DFT results

natrolite (Na₂Al₂Si₃O₁₀·2H₂O)
functional: r2SCAN
electron mass (along c): 0.52 m_e
electron mass (along a): 0.53 m_e
electron mass (along b): 0.53 m_e

mullite-type Al₅O₆(BO₃)
functional: r2SCAN
volume: 10.9 Å³ per atom
experimental value: volume = 10.91 Å³/atom (diffraction)

Ca₂Pt₃Sn₅ [Pnma, No. 62]
functional: r2SCAN
states at Fermi level with spin-orbit coupling: 0.27 per eV per atom

Rb₃CaZn₂F₉ [P3̄m1, No. 164]
functional: r2SCAN
distance to the next valence band: 0.00 eV

MnTe6O13 [R-3]
functional: r2SCAN+U
mean spins with what they induce (Mn): 5 μB

La₁₁Mg₉Pd₄ [Cmmm, No. 65]
functional: r2SCAN
magnetic moment: 0.00 μB per atom

Ba₂PaO₃N [Immm, No. 71]
functional: r2SCAN
formation energy: -2.92 eV per atom

CaHg4F10 [I4/m]
functional: r2SCAN shifted to the HSE06 gap
onset of direct absorption at 1 per μm: 4.25 eV
calculated onset above band gap: 0.73 eV
onset of direct absorption at 10 per μm: 5.03 eV
direct absorption at 589 nm: 0.00 per μm
efficiency of an ideal solar cell 0.5 μm thick by direct absorption: 0.1 %

K2CeYS4 [P2/m]
functional: r2SCAN+rVV10
hole mass (along b): 16 m_e

C₁₆H₁₄CaN₂O₄ [C2/c, No. 15]
functional: r2SCAN+rVV10
shear modulus: 6.2 GPa
Young's modulus: 16.6 GPa
Poisson ratio: 0.35
density: 1.59 g/cm³
hydrostatic bulk modulus: 16.7 GPa
universal anisotropy index: 6.0

ScHf₂Zn [I4/mmm, No. 139]
functional: r2SCAN
interband ε2 (0.5 eV): 93
interband ε2 (0.75 eV): 51
interband ε2 (1 eV): 38
interband ε2 (1.25 eV): 32
interband ε2 (1.5 eV): 21
interband ε2 (2 eV): 17

Sr₂NiRh₄Sn₃ [P4̄m2, No. 115]
functional: r2SCAN
electrons per atom (filled shells, Sn 5p): 2.8
band centre from the Fermi level (filled shells, Sn 5p): -3.02 eV

CoPd₂Al₈ [C2/m, No. 12]
functional: r2SCAN
states at the Fermi level per eV per atom of its element (Co 3d): 0.43
states at the Fermi level per eV per atom of its element (Pd 4d): 0.11
states at the Fermi level per eV per atom of its element (Al 3p): 0.20

Zr₇O₈N₄ [P1̄, No. 2]
functional: GW (G0W0@r2SCAN)
calculated least direct gap: 4.38 eV
quasiparticle weight at valence top: 0.77
quasiparticle weight at conduction bottom: 0.80
calculated band gap with spin-orbit coupling: 4.09 eV
calculated least direct gap with spin-orbit coupling: 4.38 eV

Ti₂AlC MAX phase
functional: r2SCAN
elastic constant (C11): 325 GPa
elastic constant (C12): 65.7 GPa
elastic constant (C13): 62.1 GPa
elastic constant (C33): 293 GPa
elastic constant (C44): 118 GPa

Ca6Ge2NF [Fm-3m]
functional: r2SCAN
energy above hull: 0.0 meV/atom
cohesive energy: 3.94 eV/atom
density: 3.20 g/cm³

Hf2Ni2Be15 [R-3m]
functional: r2SCAN
absorption of a small sphere in water (400 to 700 nm): 21 μm²/μm³
absorption of a small sphere in water (700 to 1350 nm): 4.9 μm²/μm³

Sn₃SeS₂ [P3̄m1, No. 164]
functional: r2SCAN+rVV10
remark: metallic, and in good metals electrons carry most of the heat
bulk over shear modulus: 1.77
longitudinal sound speed: 4.32 km/s
transverse sound speed: 2.46 km/s
mean sound speed: 2.73 km/s
Debye temperature: 278 K
minimum lattice thermal conductivity: 0.60 W/(m K)

RbZnAuS2 [Cmme]
functional: r2SCAN+rVV10
formation energy: -0.89 eV per atom

TlCr₅Se₈ [C2/m, No. 12]
functional: r2SCAN shifted to the HSE06 gap
refractive index at long wavelengths: 3.48
electronic permittivity: 12.1
refractive index at 589 nm: 3.53
birefringence at long wavelengths: 0.204
birefringence at 589 nm: 0.930
onset of direct absorption at 1 per μm: 1.21 eV

CoRhTe₄ [P2₁/c, No. 14]
functional: r2SCAN
site moments (Co): 1.59 μB
site moments (Rh): 0.19 μB

Y₂RuIr [P4/mmm, No. 123], Ir-193 Mossbauer data
functional: r2SCAN
isomer shift against Ir metal (Ir): 1.21 mm/s

Ag3FeBr6 [P21]
functional: r2SCAN+U+rVV10
formation energy: -0.48 eV per atom

WMo₂ [P3̄m1, No. 164]
functional: r2SCAN
reflectance (450 nm): 59 %
reflectance (550 nm): 58 %
reflectance (633 nm): 58 %
reflectance (650 nm): 58 %

Yb₂YSbO₆ [P2₁/c, No. 14]
functional: r2SCAN
formation energy: -2.90 eV per atom

2H delafossite AgCoO₂
functional: r2SCAN+U
gap slope with pressure: 1.1 meV/GPa
calculated gap slope with log volume: -0.21 eV
calculated least direct gap slope with log volume: -0.86 eV
hydrostatic bulk modulus: 185 GPa

Rb₄K₃AgF₈ [R3̄m, No. 166]
functional: r2SCAN
mean Bader charge (Rb): 0.88 e
mean Bader charge (K): 0.87 e
mean Bader charge (Ag): 0.74 e
mean Bader charge (F): -0.86 e

HfZr₂C₃ [P3̄m1, No. 164]
functional: r2SCAN
permittivity at 633 nm (ε1): 3.4
permittivity at 633 nm (ε2): 15

Na₆AuF₁₂ [P1̄, No. 2]
functional: r2SCAN
net spin moment (with spin-orbit coupling): 1.00 μB per formula unit

C₉H₈AgN₅O₃S₂ [P2₁, No. 4]
functional: r2SCAN+rVV10
electrons per atom (filled shells, N 2p): 3.1
band centre from the valence band top (filled shells, N 2p): -4.86 eV
electrons per atom (filled shells, H 1s): 0.6
band centre from the valence band top (filled shells, H 1s): -6.23 eV
electrons per atom (filled shells, S 3p): 3.8
band centre from the valence band top (filled shells, S 3p): -3.25 eV

FrAlS₂ [C2/c, No. 15]
functional: HSE06
calculated band gap: 4.32 eV

BaIrF₆ [R3̄, No. 148]
functional: r2SCAN
magnetisation: 0.089 T